orthorhombic GaAsSe [Pbam] | HSE06 | computed minimum direct energy gap: 2.08 eV | computed E_g (with SOC): 2.03 eV
enargite-type copper thiophosphate | HSE06 | computed minimum direct energy gap: 2.36 eV
triclinic SbAs7O20 [P1] | HSE06 | computed minimum direct energy gap: 3.98 eV
tetragonal Zn5Re2N8 [P-4] | HSE06 | computed minimum direct energy gap: 2.46 eV | volumetric mass density: 6.93 g cm⁻³
trigonal Ag2InGaO4 [P-3m1] | r²SCANh | computed minimum direct energy gap: 2.58 eV | computed E_g (with SOC): 1.62 eV | volumetric mass density: 7.28 g cm⁻³ | energy above the lowest-energy combination of other phases: 50 meV/atom
orthorhombic Pb2ZrO6 [Pbcn] | HSE06 | computed minimum direct energy gap: 2.16 eV
monoclinic Mg5SeS4 [C2/m] | HSE06+D3 | computed minimum direct energy gap: 3.63 eV | computed E_g (with SOC): 3.44 eV | volumetric mass density: 3.17 g cm⁻³ | energy above the lowest-energy combination of other phases: 8 meV/atom
orthorhombic BeGeN2 [Pmc21] | HSE06 | computed minimum direct energy gap: 4.81 eV; vs measured: band gap 4.9 eV (powder, diffuse reflectance)